DFT results

1. Cs2MoBr6 [P-3m1]: r²SCAN lattice constant a 7.577 Å, lattice constant c 6.335 Å, density 4.435 g/cm³, mean distance to the nearest neighbour 2.830 Å, mean distance from Br to its nearest neighbour 2.554 Å
2. tetragonal Co₄Mn₂GaSi [P4/mmm], m/n superlattice, m = 1, n = 1: LDA net moment 1.13 μB per atom
3. AlB2-type vanadium diboride: AM05 density of states within about 0.4 eV of the Fermi level 0.399 states/eV per atom
4. rhombohedral tungsten diboride (WB₂) [R3̄m]: r²SCAN volume 9.2 Å³ per atom [measured: WB2 (P6/mmm): volume 8.03 Å³/atom (diffraction)]